First-principles data

Calculations on In2Ta2O5 (space group P21/c) (no spin) with r2SCAN yield a volume of 16.5 Å3/atom.
With r2SCAN, we obtain for NiZrWN4 (space group P2/c) a volume of 12.1 Å3/atom.
Calculations on Nb3NiSi2 (space group Pnma) with r2SCAN yield a volume of 14.9 Å3/atom.
Calculations on CoAlB (space group Pnma) with r2SCAN yield a volume of 9.6 Å3/atom.
Calculations on CuSiO3 (space group Pmc21) with r2SCAN+U yield a volume of 11.4 Å3/atom. In the lab, CuSiO3 (R-3) shows a volume of 15.50 Å³/atom (diffraction).
Calculations on Cd3IrO6 (space group R-3) with HSE06 yield a volume of 13.4 Å3/atom.
With r2SCAN+rVV10, we obtain for Bi2Cu2O5 (space group Iba2) a volume of 13.2 Å3/atom.
With r2SCAN+rVV10, we obtain for Zn3HfS5 (space group Pm) a volume of 20.5 Å3/atom.
Calculations on quartz-type BPO4 (space group P3121) with r2SCAN yield a volume of 9.6 Å3/atom. In experiments on it, the volume is 9.48 Å³/atom (diffraction).
Calculations on Bi2Sb2Se2S (space group R-3m) with r2SCAN+D4 yield a volume of 29.4 Å3/atom.
Calculations on Pd2O(SO4) (space group P-1) with r2SCAN+rVV10 yield a volume of 12.8 Å3/atom.
With r2SCAN, we obtain for Fe4Co3Al (space group P4/mbm) a volume of 11.5 Å3/atom.
With r2SCAN+U, we obtain for Fe3CrO6 (space group Cm) a volume of 10.9 Å3/atom.
With r2SCAN, we obtain for Mn2CoGa (space group Cmcm) a volume of 13.1 Å3/atom.
Calculations on CaPtGa2O5 (space group Cmcm) with r2SCAN yield a volume of 14.0 Å3/atom.
Calculations on CuCrO3 (space group Im-3) with r2SCAN+U yield a volume of 9.3 Å3/atom.
Calculations on L21 Fe2TaAl with r2SCAN yield a volume of 12.6 Å3/atom.
With r2SCAN, we obtain for Th4CoC3 (space group Pm-3m) a volume of 19.5 Å3/atom.
Calculations on HfMnB4 (space group Pbam) with r2SCAN yield a volume of 8.8 Å3/atom.
With r2SCAN, we obtain for NaCrTe2 (space group P63/mmc) a volume of 26.8 Å3/atom.
Calculations on Chevrel-phase Mo3Te4 (non-spin-polarized) with r2SCAN+rVV10 yield a volume of 25.6 Å3/atom. When Mo3Te4 (R-3) is measured, the volume is 24.94 Å³/atom (293 K, diffraction).
Calculations on CaVO3F (space group P4/nmm) with r2SCAN yield a volume of 12.3 Å3/atom.
With r2SCAN, we obtain for Co2TaGe (space group P63/mmc) a volume of 13.1 Å3/atom.
With r2SCAN+U, we obtain for double perovskite La2CoIrO6 a volume of 12.6 Å3/atom.
Calculations on SrZnSn5 (space group Pbam) with r2SCAN yield a volume of 30.8 Å3/atom.
Calculations on Y2Pt3Si (space group P21) with r2SCAN yield a volume of 19.3 Å3/atom.
With r2SCAN, we obtain for WBeC (space group Pnma) a volume of 9.1 Å3/atom.
Calculations on (NO2)Cu2F5 (space group C2/c) with r2SCAN+rVV10 yield a volume of 11.4 Å3/atom.
Calculations on Na2Se2O7 (space group Fdd2) with HSE06 yield a volume of 14.9 Å3/atom.
With r2SCAN, we obtain for CoPdGe (space group P4/nmm) a volume of 13.7 Å3/atom.
Calculations on PdGa2O3 (space group P21) with r2SCAN yield a volume of 11.4 Å3/atom.
With r2SCAN, we obtain for CuIrO2 (space group P-1) a volume of 10.9 Å3/atom.